First-principles data

CdHgZn2S4 (I-4) by LDA (remark: doubtful: it includes the strain energy of another functional's geometry) => formation energy per atom -0.67 eV/atom
Cd2Cu2Ba2S5 (C2/m), uniaxial [001] strain of +1% by r2SCAN => average volume per atom 23.3 A^3/atom
Ga4BSb5 (Imm2) by r2SCAN (remark: doubtful: the gap is so narrow that the bands may be inverted) => harmonic average of the effective mass of holes over crystal directions 0.064 m₀
YNbGe (P4/nmm) by HISS => average volume per atom 21.0 A^3/atom
InY (R-3m) by PBEsol => average volume per atom 25.4 A^3/atom; vs measured: InY (Pm-3m): volume 27.65 Å³/atom (diffraction)
fcc Cu, uniaxial [001] strain of +2% by PBEsol => average volume per atom 11.3 A^3/atom; vs measured: unstrained Cu (Fm-3m): volume 11.81 Å³/atom (diffraction)
TaHfWC3 (Imm2) by HSEsol => average volume per atom 10.9 A^3/atom
YTeBr (P4/nmm) by PBEsol => average volume per atom 26.6 A^3/atom
KCsO (R3m) by r2SCAN => calculated band gap 1.16 eV
Ru5Re3 (P-6m2) by r²SCAN-L (remark: doubtful: it includes the strain energy of another functional's geometry) => formation energy per atom -0.05 eV/atom
Hg3Cd3S2Se4 (P-3m1) by r2SCAN => calculated band gap 0.00 eV
Cu2POF5 (Imm2) by r2SCAN (remark: doubtful: it relaxed to a cell whose proportions differ from the given one's by over 8%) => formation energy per atom -1.85 eV/atom
Ni5Mo (Cmmm), at p = 4 GPa by EAM (force field) => min. optical phonon freq. at Γ (imag. as negative) 172.9 cm⁻¹
ordered Zr0.5Ti0.5Cl3 (Fm-3m) by r2SCAN (remark: not the ground state) => formation energy per atom -1.88 eV/atom
Ru2LaSiAs (I4mm), ε_biax = +1% in the (001) plane by PET-MAD-S 1.6 (machine-learned potential) => min. optical phonon freq. at Γ (imag. as negative) 95.38 cm⁻¹
V3Mo2 (R-3m), -1.5% uniaxial strain along [0001] by TM => average volume per atom 14.1 A^3/atom
Li2MgSiTe4 (I-42m), uniaxial [100] strain of +2% by MACE-MPA-0 (machine-learned potential) => E(ε) − E(0) 0.846 meV per atom, uniaxial tensile stress (negative in compression) 0.458 GPa
TaNbSi (I4/mmm) by r2SCAN => calculated band gap 0.00 eV
ordered MgBr0.5I1.5 (Pm), uniaxial [010] strain of -1.5% by HSE06+D3 => calculated band gap 4.48 eV
Bi2Sn2Zn2PAs (P1) by PBEsol => formation energy per atom -0.01 eV/atom
SnTi2HfC4 (P3m1) by LDA+SOC => calculated band gap 0.72 eV
MgAl2SnO6 (P-3m1) by r²SCAN+D3(BJ) => formation energy per atom -2.67 eV/atom
HfSiCSn (P3m1), on the lattice of GeSiCSn by MACE-MPA-0 (machine-learned potential) => min. optical phonon freq. at Γ (imag. as negative) 68.84 cm⁻¹
HfLuSbO6 (P312) by SevenNet-0 (machine-learned potential) => formation energy per atom -2.79 eV/atom
Li3AsO4 (I-42m) by AM05 (remark: without LO-TO splitting) => highest phonon wavenumber at q = 0 (without LO–TO splitting) 737 cm⁻¹; vs measured: Li3AsO4 (Pnma): highest zone-centre phonon 888 cm⁻¹ (powder, infrared absorption)
GaSc3YN5 (R3m) by PBEsol => average volume per atom 11.4 A^3/atom
TaMg2N3 (C2/m) by PBEsol => bulk modulus B_0 194 GPa
PtRu (I4_1/amd) by HSE06 => calculated band gap 0.00 eV
W3MoS5Se3 (P3m1) by MS-PBEl (remark: doubtful: it includes the strain energy of another functional's geometry) => formation energy per atom -0.63 eV/atom
MoKCs2BrF5 (I4mm), ε_biax = +1.5% in the (001) plane by CHGNet 0.3.0+D3(BJ) (machine-learned potential) => average volume per atom 23.9 A^3/atom
ordered Sr0.5Ca0.5S2 (P2/c) by HSEsol => average volume per atom 24.0 A^3/atom
Sc2CF2 (R-3m), +2.25% biaxial strain in the (0001) plane by rVV10 => average volume per atom 13.7 A^3/atom